DFT results

With r2SCAN, we obtain for Er2Mn2Si2C (C2/m, monoclinic) a volume of 16.0 Å³ per atom. Calculations on BaCu2SnSe4 (P3_121, trigonal) with r2SCAN yield a volume of 26.6 Å³ per atom. In experiments on BaCu2SnSe4 (Ama2), the volume is 26.37 Å³/atom (298 K, diffraction).